First-principles data

Compound, Space group, Method, Bulk modulus [GPa], measured
LiCuS2, Pnnm, r2SCAN meta-GGA, 44, -
ordered Ga0.5Al0.5Te, P6_3mc, r2SCAN+rVV10, 26, -
TiO2, Pbcn, r2SCAN meta-GGA, 210, TiO2 (P42/mnm): bulk modulus 213 GPa (Hill average of measured elastic constants)
CoYGe, P4/nmm, r2SCAN meta-GGA, 89, -